DFT results

rhombohedral ScAlO$_{3}$ (R3c) / PET-OMat-S (machine-learned potential) / second-order elastic constant C$_{44}$ 96.86 GPa / Poisson's ratio (Voigt–Reuss–Hill average) 0.269 / polycrystalline longitudinal elastic wave velocity v$_{l}$ 8.813 km/s / v$_{t}$ (polycrystal) 4.956 km/s / Debye temperature from elastic constants 761.1 K [measured: ScAlO3 (perovskite, Pnma): longitudinal speed of sound 10.08 km/s (isotropic aggregate value), transverse speed of sound 5.72 km/s (isotropic aggregate)]
hexagonal MoN (P6$_{3}$/mmc), +1.5% uniaxial strain along [0001] / HSE06 / computed electronic band gap 0.00 eV [measured: unstrained MoN (P63mc): band gap 0 eV (a metal, no gap)]